CdZnS2 (R3m), -0.8% uniaxial strain along [0001]; PET-OMat-S (machine-learned potential); volume: 23 Å³/atom
Cd2SeS (P-4m2), -1% uniaxial strain along [100]; CHGNet 0.3.0+D3(BJ) (machine-learned potential); volume: 27 Å³/atom
ordered PtIn1.5Ga0.5 (P-4m2, No. 115), under an applied pressure of 1.5 GPa; PET-OMAD-S (machine-learned potential); volume: 20 Å³/atom
CaMnFeP2 (I-4m2, No. 119), under biaxial strain of +1% in the (001) plane; WC; volume: 14 Å³/atom
β-ZrNI; MACE-MPA-0+D3(BJ) (machine-learned potential); volume: 21 Å³/atom
CuHgSBr (Pmma), +1% biaxial strain in the (100) plane; DFT (PBE); volume: 25 Å³/atom; vs lab value: unstrained CuHgSBr (Pmma): volume 23.77 Å³/atom (diffraction)
ordered Sc0.5In0.5N (Pmn2_1, No. 31), +2.4% [001] uniaxial strain; MACE-MPA-0 (machine-learned potential); volume: 16 Å³/atom
K5AuCS (R3m, No. 160); DFT (PBE) (remark: doubtful); volume: 39 Å³/atom
SiC7 (P-43m, No. 215), under biaxial strain of +2.4% in the (001) plane; MEAM (force field); volume: 6 Å³/atom
ordered Ge0.25Si0.75 (P3m1, No. 156), under biaxial strain of -1.2% in the (0001) plane; DFT (PBE); volume: 21 Å³/atom
CuBiSe2 (R3m, No. 160); DFT-LDA; volume: 25 Å³/atom
VN (P6_3/mmc, No. 194), under biaxial strain of -1% in the (0001) plane; GFN1-xTB (tight binding); volume: 8 Å³/atom; vs lab value: unstrained VN (Fm-3m): volume 8.82 Å³/atom (293 K, diffraction)
MnZnO2 (Pmc21); rigid-ion Morse (force field); volume: 13 Å³/atom
LuAgV4O12 (P-1), -0.5% biaxial strain in the (001) plane; MACE-MPA-0 (machine-learned potential); volume: 16 Å³/atom
Sr2ZrSnO6 (I4/m, No. 87), under biaxial strain of -0.75% in the (100) plane; rigid-ion Morse (force field); volume: 14 Å³/atom
ordered Mg2Zr0.5Ti0.5O4 (C2/m, No. 12), +4.5% [001] uniaxial strain; MACE-MPA-0+D3(BJ) (machine-learned potential); volume: 12 Å³/atom